With DFT-r2SCAN, we obtain for gamma-MgH₂ (Pbcn, No. 60) (started as Pca21) a volumetric mass density of 1.486 g/cm^3, a mean nearest-neighbor separation of 1.903 Å, a unit-cell edge length a of 4.462 Å, a b-axis lattice constant of 5.388 Å, a unit-cell parameter c of 4.892 Å and a minimum pair distance r_min around Mg sites of 1.903 Å. Experimentally, MgH2 (Pbcn) has a = 4.521, b = 5.438, c = 4.934 Å (295 K, powder diffraction, on the paper's own axes). Experimentally, MgH2 (P42/mnm) has a density of 1.45 g/cm³. With DFT (LDA), we obtain for cubic CuBC₄N₄ (P4̄3m, No. 215) (+1.2% biaxial strain in the (111) plane) a strain-induced change in total energy of 0.491 meV/atom and a direction-averaged in-plane stress σ_ip (positive for tension) of 0.562 GPa. With DFT-r2SCAN, we obtain for EuGe2-type BaSi₂ (+5.4% shear strain between [0001] and [1-100]) a mean nearest-neighbor separation of 2.710 Å, a min. Si–1NN distance of 2.430 Å and a maximum distance from Si to its first-shell neighbors of 2.460 Å. Calculations on triclinic SrPtSe₆ (P1̄, No. 2) with HSEsol yield a calculated direct gap E_g,dir of 1.383 eV. Calculations on hexagonal MgTi₄AlC₂ (P6̄m2, No. 187) with DFT-r2SCAN yield a mean atomic volume of 14.6 Å3/atom. Calculations on triclinic Sn₃PbCl₄I₄ (P1, No. 1) with rVV10 (remark: doubtful: it relaxed to a cell whose proportions differ from the given one's by over 8%) yield a mean atomic volume of 35.4 Å3/atom. Calculations on cubic SrCaAuSb (F4̄3m, No. 216) (+1.5% uniaxial strain along [100], other dimensions held) with DFT-r2SCAN yield a strain-induced change in total energy of 1.401 meV/atom and a σ (uniaxial, tension positive) of 1.038 GPa. Calculations on hexagonal diamond Si (P6₃/mmc, No. 194) with PET-MAD-S 1.6 (machine-learned potential) yield a lowest q = 0 optical phonon frequency ν_opt (minus sign if imaginary) of 118.8 cm-1, an orientation-averaged phonon thermal conductivity at room temperature of 129.9 W/mK, a κ_ph(300 K) perpendicular to the c axis of 130.1 W/mK, a c-axis lattice thermal conductivity at room temperature of 129.5 W/mK and an orientation-averaged phonon thermal conductivity at room temperature for isotopically pure material of 139.2 W/mK. Measurements on Si (Fd-3m) find a thermal conductivity of 150 W/(m K) (bulk). Measurements on Si (diamond cubic, Fd-3m) find a thermal conductivity of 150 W/(m K) (300 K). Measurements on Si (diamond, Fd-3m) find a thermal conductivity of 156 W/(m K) (293 K).